How well do first-principles methods describe Ba2(C3O3N3)(OCN) (P-1)?

### Volume
| source | value | notes |
|---|---|---|
| HSE | 14.88 Å³/atom | calculated |
| r²SCAN | 13.75 Å³/atom | calculated |
| expt. | 13.70 Å³/atom | 293 K, diffraction |